Calculated properties

formula  symmetry  case  functional  bulk modulus [GPa]  measured
metallic silver  Fm-3m  -  PBEsol  121  bulk modulus 103.6 GPa (fcc, 298 K)
ZrHfCSi  P4/mmm  -  SevenNet-0 (machine-learned potential)  160  -
ordered In0.25Al0.75As  R3m  -  PET-OMAD-S (machine-learned potential)  63  -
B2NP  P-4m2  uniaxial [001] strain of +1%  PBEsol  226  -
VFe2Ga  Fm-3m  -  PBEsol  248  -
wurtzite magnesium selenide  P63mc  -  PET-OMAD-S (machine-learned potential)  49  MgSe (Fm-3m): bulk modulus 62.8 GPa (powder, energy-dispersive X-ray diffraction under pressure)
alpha-gallium mononitride  -  at 3 GPa  PBEsol  203  GaN (wurtzite, P63mc) at ambient pressure: bulk modulus 210 GPa (Brillouin scattering)
ScInN2  R3m  -  PBE  133  -
ordered Ga0.5Al0.5N  P3m1  (0001) in-plane biaxial strain of -2.4%  PBEsol  226  -
CoB  Pnma  -  PET-OMAD-S (machine-learned potential)  319  -
brucite (MgH2O2)  -  (0001) in-plane biaxial strain of +1%  PBE+D3(BJ)  54  unstrained MgH2O2 (P-3m1): bulk modulus 46 GPa (Brillouin scattering)
GaB2P3  I-4m2  -  PBEsol  133  -
lithium orthomolybdate  Fd-3m  -  PBEsol  72  -
ordered Cs0.5Rb0.5H  P4/mmm  -  PBEsol  11  -
zinc telluride  F-43m  -  LDA  56  bulk modulus 51 GPa (cubic ZnS type, mean cation polyhedral modulus, equals crystal's by symmetry)
NbTiCN  P4/mmm  -  MACE-MPA-0 (machine-learned potential)  295  -
Hf2WCN2  P3m1  -  PBEsol  291  -
ordered InSb0.75P0.25  P-43m  -  PBEsol  47  -
K4I3Br  Pm-3m  -  PBEsol  13  -
Hg2Ge  Fm-3m  -  PBE  41  -
ordered Sc0.25Ga0.25Al0.5N  R3m  -  PET-MAD-S 1.6 (machine-learned potential)  238  -
wurtzite indium monophosphide  -  -  PBEsol  67  InP (cubic, F-43m): bulk modulus 71 GPa
nickel monoselenide  P63/mmc  fixed NiS cell  PBEsol  261  -
YKO2  R-3m  -  LDA  98  -